{"formula": "MgSiN₂", "case": "(110)-oriented slab, thickness ≈ 10 Å, indices referred to the ordered cell, Be substituted for the outermost Mg", "xc": "GGA-PBE", "calculated energy gap [eV]": 2.80}
{"formula": "3R-WS₂", "sg": "R3m, no. 160", "case": "isolated sheet, 2-layer-thick film", "xc": "HSE06@PBE", "remark": "doubtful", "E_vac − E_VBM [eV]": 5.41, "observed": "WS2 (R3m): ionisation energy 5.74 eV (film, 1 layer)"}